Compound & Symmetry & expt. & Theory & Formation energy from the elements [eV per atom] \\
\hline
Fe₄N & Cmce & Fe4N (Pm-3m): formation enthalpy = -10.89 kJ/mol (powder, 298 K, literature value from thermochemical tables) & r2SCAN & -0.05 \\